Calculated properties

| crystal | space group | case | theory | theoretical minimum vertical band gap [eV] | experimental value |
|---|---|---|---|---|---|
| TaO2F | P42/mmc | - | GLLB-SC | 4.827 | TaO2F (perovskite-type with empty A site, Pm-3m): band gap = 4.1 eV (powder, diffuse reflectance) |
| Hf2ZrSiO8 | C222 | on the lattice of Hf2ZrTiO8 | LAK | 4.576 | - |